B3LYP predicts that ordered Mg₀.₃₇₅Cd₀.₅Hg₀.₁₂₅Se in Pm ((010) biaxial strain, ε = -2%) has a theoretical energy band gap of 2.26 eV.

DFT-PBE predicts that Ag5Cl3I2 in Immm (+2% biaxial strain in the (001) plane) (remark: doubtful) has a harmonic average of the effective mass of holes over crystal directions of 0.618 mₑ.

GLLB-SC gives hafnium germanate in I4₁/a (under uniaxial strain of -1.5% in the [100] direction) a harmonic average of the effective mass of holes over crystal directions of 1.483 mₑ.

DFT-PBE gives Ge₃Sn₈C₃ in Cm a formation energy from the elements of 0.71 eV atom⁻¹.

vdW-DF-C09 predicts that Al2MoO6 in P-31m has a harmonic average of the effective mass of holes over crystal directions of 0.752 mₑ.

DFT-r2SCAN predicts that ordered CdS₀.₅Se₀.₅ in R3m (remark: doubtful: two programs disagree under PBEsol) has an average ε_∞ of 5.957 and a n_∞ (orientational average) of 2.441. When CdS0.5Se0.5 (alloy, P63mc) is measured, the refractive index is 2.35 (film, transmission).

DFT-r2SCAN gives ordered Si₁.₅Ge₀.₅Ta in F222 a density of states within about 0.2 eV of the Fermi energy of 0.536 states/eV per atom.

PBE+D3(BJ) gives ZrHf₂S₆ in C2/m ((001) biaxial strain, ε = +3%) a harmonic average of the effective mass of holes over crystal directions of 0.685 mₑ, a ΔE vs. the undeformed cell of 18.69 meV per atom and a mean biaxial stress (tension positive) of 4.492 GPa.